DFT results

Q: What does MACE-MPA-0 (machine-learned potential) give for Ba$_{2}$RuTaO$_{6}$ (P4/mmm) (remark: without LO-TO splitting)?
A: The highest optical phonon frequency at Γ is 615 cm^-1.

Q: What does r2SCAN+rVV10 give for AlBN$_{2}$ (P$\bar{6}$m2)?
A: The mean atomic volume is 12.2 Å^3/atom.

Q: What does PBEsol give for ErNbMo$_{4}$ (F$\bar{4}$3m) (+2% axial strain in the [110] direction)?
A: The density ρ is 10.02 g cm⁻³, the average nearest-neighbor distance is 2.793 angstrom, the smallest first-neighbour distance of niobium is 3.076 angstrom, the maximum first-shell Nb–neighbour separation r$_{max}$ is 3.285 angstrom and the strain averaged over the two transverse directions is -0.645 %.

Q: What does r2SCAN give for Ba$_{4}$BiSb (I4mm) (-2% biaxial strain parallel to (001))?
A: The mean atomic volume is 43.1 Å^3/atom.

Q: What does PET-OMat-S (machine-learned potential) give for Ag$_{3}$Cu$_{2}$NiSn$_{2}$ (Pmm2) (-1% biaxial strain parallel to (010))?
A: The mean atomic volume is 16.6 Å^3/atom.

Q: What does PET-MAD-S 1.6 (machine-learned potential) give for ScAl$_{3}$N$_{4}$ (Pmm2) (keeping the GaAl$_{3}$N$_{4}$ lattice) (remark: without LO-TO splitting)?
A: The highest optical phonon frequency at Γ is 825 cm^-1.

Task: estimate the GFN1-xTB (tight binding) result for Ga$_{3}$PAs$_{2}$ (Cc).
Answer: energy difference ΔE with respect to the Imm2 ordered configuration -0.202 meV per atom

Task: estimate the PBEsol result for InGaP$_{2}$ (P3m1) (at a pressure of 6 GPa).
Answer: a-axis lattice constant 3.886 angstrom, unit-cell parameter c 6.459 angstrom, density ρ 4.845 g cm⁻³, average nearest-neighbor distance 2.351 angstrom and mean bond length between the P site and its 4 nearest neighbours 2.396 angstrom

Task: estimate the HSE06@PBE result for a nanosheet of MoSTe (remark: doubtful).
Answer: EA 2.97 eV

Q: What does PBE give for MoCr2Si6 (C222) (-2.4% biaxial strain in the (001) plane)?
A: The theoretical bandgap energy is 0.30 eV.

Q: What does PBE give for YSc$_{2}$N$_{3}$ (P$\bar{3}$m1) (uniaxially strained by +2% along [0001], zero transverse strain) (remark: doubtful: the gap is so narrow that the bands may be crossed or inverted)?
A: The theoretical E$_{g}$ (direct) is 0.766 eV.

Task: estimate the PBEsol result for AgS$_{4}$Cl (I4$_{1}$/a) (keeping the AgS$_{4}$Br lattice).
Answer: average nearest-neighbor distance 2.254 angstrom and mean bond length between the Cl site and its 8 nearest neighbours 3.321 angstrom

Q: What does PBE+D3(BJ) give for Ga$_{2}$Sb$_{2}$SeTe$_{5}$ (Cm) (keeping the In$_{2}$Sb$_{2}$SeTe$_{5}$ lattice) (remark: doubtful: the gap is so narrow that the bands may be crossed or inverted)?
A: The theoretical bandgap energy is 0.10 eV.

Q: What does PBEsol give for ScLuAl$_{2}$O$_{6}$ (P$\bar{3}$m1) (at a pressure of 5 GPa)?
A: The a-axis lattice constant is 3.261 angstrom, the unit-cell parameter c is 11.36 angstrom, the density ρ is 5.870 g cm⁻³, the average nearest-neighbor distance is 1.903 angstrom and the mean bond length between the Sc site and its 6 nearest neighbours is 2.116 angstrom.

Q: What does PBEsol give for BaZrO3 (I4/mcm) (-1% uniaxial strain along [001]) (remark: doubtful)?
A: The orientationally averaged effective hole mass (harmonic average) is 1.299 m₀.

Task: estimate the r2SCAN+rVV10 result for lead zirconate (P4mm) (-1% biaxial strain parallel to (001)).
Answer: orientationally averaged effective hole mass (harmonic average) 0.564 m₀

Q: What does PBEsol give for Mg$_{2}$Zn$_{3}$O$_{5}$ (Imm2)?
A: The transverse acoustic velocity v$_{T}$ in polycrystalline form is 3.022 km s⁻¹ and the Debye temperature (elastic) is 444.2 K.

Q: What does PBEsol give for MgPbZrHfO$_{6}$ (I$\bar{4}$)?
A: The mean atomic volume is 12.7 Å^3/atom.

Q: What does LDA give for RbKS3 (Cmc21) (-1.5% uniaxial strain along [001])?
A: The theoretical bandgap energy is 1.18 eV.

Task: estimate the PBEsol+D3(BJ) result for Sb4STe5 (Pm) (+1.5% uniaxial strain along [001]).
Answer: theoretical E$_{g}$ (direct) 0.247 eV

Task: estimate the r2SCAN+rVV10 result for LaScY$_{2}$O$_{6}$ (R3).
Answer: electron effective mass m* 0.74 m₀

Q: What does PBE+D3(BJ) give for Zn$_{2}$NCl (P3m1) (+2% biaxial strain parallel to (0001))?
A: The mean atomic volume is 17.1 Å^3/atom.

Task: estimate the PW91 result for Al$_{6}$Ga$_{2}$P$_{7}$N (Cm) (strained +4.5% in shear between [001] and [010]) (remark: doubtful: it includes the strain energy of another functional's geometry).
Answer: E$_{strained}$ − E$_{unstrained}$ 5.063 meV per atom

Task: estimate the r2SCAN result for InAlN$_{2}$ (P3m1).
Answer: theoretical bandgap energy 1.37 eV
In experiments on Al0.5In0.5N (alloy, wurtzite, P63mc), the optical gap is 2.56 eV (film, sputtered on sapphire, degenerate n-type 10^20-10^21 cm-3, Burstein-Moss shifted).

Q: What does PBEsol give for In4PAs2Sb (R3m) (+3% biaxial strain in the (0001) plane)?
A: The mean atomic volume is 30.3 Å^3/atom.

Q: What does PBE give for ZnAl (Pm$\bar{3}$m)?
A: The heat of formation is 0.13 eV per atom.

Q: What does LDA give for La$_{2}$FeTiO$_{6}$ (P4/mmm) (remark: doubtful)?
A: The N(E) within ~0.2 eV of E$_{F}$ is 0.334 states/eV per atom, the spin polarisation in the vicinity of the Fermi level is -41.37 % and the largest atomic spin magnetic moment is 2.727 μ_B.

Q: What does SCAN give for MgSn$_{5}$O$_{6}$ (Cm) (remark: doubtful: it includes the strain energy of another functional's geometry)?
A: The heat of formation is -1.57 eV per atom.

Q: What does PBEsol give for Ti$_{2}$CN (P4/mmm)?
A: The a-axis lattice constant is 3.004 angstrom, the unit-cell parameter c is 4.249 angstrom, the density ρ is 5.275 g cm⁻³, the average nearest-neighbor distance is 2.124 angstrom, the smallest first-neighbour distance of titanium is 2.124 angstrom and the maximum first-shell Ti–neighbour separation r$_{max}$ is 2.124 angstrom.

Task: estimate the PBE+D3(BJ) result for rhombohedral lanthanum aluminate (R$\bar{3}$c).
Answer: mean atomic volume 11.0 Å^3/atom
In the lab, it shows a volume of 11.05 Å³/atom (diffraction).

Task: estimate the r2SCAN result for cubic perovskite lanthanum titanium trioxide.
Answer: N(E) within ~0.2 eV of E$_{F}$ 0.408 states/eV per atom

Task: estimate the SevenNet-0 (machine-learned potential) result for Sn2SSeTe2 (C2/m).
Answer: bulk modulus 21 GPa